First-principles data

[HSE06@PBE] intermetallic KMgBi (P4/nmm, no. 129): theoretical widest gap near the Fermi level = 0.998 eV, theoretical gap between filled and empty levels = 0.998 eV [measured: band gap = 0.02 eV (single crystal, 5.2 K, scanning tunnelling spectroscopy)]
[PBEsol+SOC] UNCl (100) surface (P4/nmm, no. 129), 3.8 Å slab (remark: doubtful): work function = 3.7 eV
[vdW-DF-C09] ordered ZrSb0.5As0.25P0.25 (11-20) surface (P-3m1, no. 164), 5.7 Å slab (remark: doubtful: it includes the strain energy of another functional's geometry): surface energy = 1.8 J/m²
[WC] intermetallic BaCaPt (101) surface (P4/nmm, no. 129), 12.2 Å slab: work function = 3.0 eV
[HSE] TaPdNiTe3, sheet: work function = 4.8 eV
[r²SCAN] intermetallic Ca3Rh8In (Cm, no. 8), neutral Vac(Ca) center (next to 3 Ca, 1 In and 12 Rh), 36-atom supercell: density of states within about 0.4 eV of the Fermi level = 0.962 states/eV per atom
[r²SCAN] intermetallic Au3Zn (R-3m, no. 166), Pt(Au) center (next to 9 Au and 3 Zn), 16.7% Pt-doped: density of states within about 0.4 eV of the Fermi level = 0.314 states/eV per atom
[GGA-PBEsol] intermetallic NbAg3 (Fm-3m, no. 225): density of states within about 0.4 eV of the Fermi level = 0.511 states/eV per atom, shear modulus (Hill average) = 38.56 GPa, Young's modulus (Hill average) = 106.6 GPa, energy of mixing from Nb and Ag in the Im-3m structure = 298.5 meV/atom, Poisson's ratio (Hill average) = 0.382
[rVV10] TiMo2VS8 (P3m1), P substituting for S (site 2 of 8), 1 in 24: density of states within about 0.4 eV of the Fermi level = 0.272 states/eV per atom, spin polarisation near the Fermi level = -6.99 %, net spin moment of the cell = 3.388 μB, largest spin moment on one atom = 0.803 μB
[GGA-PBEsol] intermetallic Ca2Pt4Zn3Ga (P-4m2, no. 115), neutral Ca(i) center, 30-atom supercell: density of states within about 0.4 eV of the Fermi level = 0.366 states/eV per atom
[HSE03] B19 MoRh (100) surface, 6.6 Å slab: theoretical band gap = 0.0 eV [measured: bulk MoRh (phase not stated): band gap = 0 eV (a metal, no gap)]
[PBEsol+DMFT] zirconium vanadium germanide (ZrVGe) (I4/mmm, no. 139): largest lasting moment of a d shell in the paramagnet = 0.247 μB, largest instantaneous moment of a d shell = 1.881 μB, mass enhancement of the quasiparticles = 1.231
[r²SCAN] ilmenite-type NiTiO3, Lu(Ti) center, 1-in-8 replacement (remark: not the ground state): net spin moment of the cell = 15 μB, largest spin moment on one atom = 1.646 μB
[HSE] calcium iridium oxide (Ca5Ir3O12) (P-62m, no. 189), Cl(O) center (4-fold site), 1-in-24 replacement: substitution energy = 0.8 eV
[HSE] gallium chloride (GaCl3), 2D form (remark: doubtful: two programs disagree under PBEsol): electron affinity = 3.4 eV
[r²SCAN] titanium molybdenum carbide (Ti5MoC6) (C2/m, no. 12), (010) surface plane, 13.7 Å slab: theoretical band gap = 0.0 eV
[SOGGA] intermetallic PdAu3Cu2In3 (P-62m, no. 189), neutral B(i) center, supercell size: 27 atoms, reference: pure elements (remark: doubtful: it includes the strain energy of another functional's geometry): formation energy = 1.3 eV
[r²SCAN] hafnium silicide (Hf2Si) (I4/mcm, no. 140), W(Hf) center, 1-in-16 replacement: density of states within about 0.4 eV of the Fermi level = 0.387 states/eV per atom
[HISS] Cu3Sn (P63/mmc): density of states within about 0.2 eV of the Fermi level = 0.195 states/eV per atom
[SCAN+rVV10] In2AlPAs2 (I-4m2), (100) surface, 4.2 Å film: ionization potential = 5.5 eV
[r2SCAN+D3(BJ)] Mg2Sc6CO (Fm-3m), neutral O vacancy, 40-atom cell: density of states within about 0.4 eV of the Fermi level = 0.818 states/eV per atom
[HSE] zirconium tantalum tungsten carbide (Zr2Ta2WC5) (C2/m, no. 12), Hf(Zr) center, 1-in-6 replacement: substitution energy = 0.0 eV
[r2SCAN+SOC] RhTeS2 (R-3m, no. 166): density of states within about 0.2 eV of the Fermi level = 0.288 states/eV per atom, mean Fermi velocity = 6.159 10⁵ m/s
[r²SCAN] Al8PAs5Sb2 (Cm), neutral Al vacancy (site 4 of 8), 32-atom cell, from the pure elements (remark: doubtful): formation energy = 3.5 eV
[GGA-PBEsol] intermetallic SrLa2Ag (P4mm, no. 99), Y(Sr) center, 1-in-8 replacement: substitution energy = 0.1 eV
[r²SCAN] orthorhombic LaTaO4, Bi(Ta) center, 1-in-4 replacement (remark: doubtful: two programs disagree under PBEsol): substitution energy = 8.4 eV
[mTASK] NaAg4Cl5 (I4/mmm), (100) surface, 3.9 Å film: ionization potential = 6.0 eV
[PET-MAD-S 1.6 (machine-learned potential)] In2Al6As6BiSb (Cm): volume = 26 Å³ per atom
[PET-MAD-S 1.6 (machine-learned potential)] Sn3Ge9Si2 (P1), neutral Ge vacancy (site 2 of 9), 28-atom cell, from the pure elements: formation energy = 2.2 eV
[OFR2] magnesium lanthanum niobium oxide (MgLa2NbO6) (R-3, no. 148), Cl(O) center, 1-in-18 replacement: density of states within about 0.4 eV of the Fermi level = 0.447 states/eV per atom
[HSE] intermetallic ScAg3Al2 (P63/mmc, no. 194), Ta(Sc) center, 1-in-6 replacement: density of states within about 0.4 eV of the Fermi level = 0.351 states/eV per atom
[PET-OMAD-S (machine-learned potential)] W2P3 (C2/m): lowest optical phonon at the zone centre (negative if imaginary) = 103.1 cm⁻¹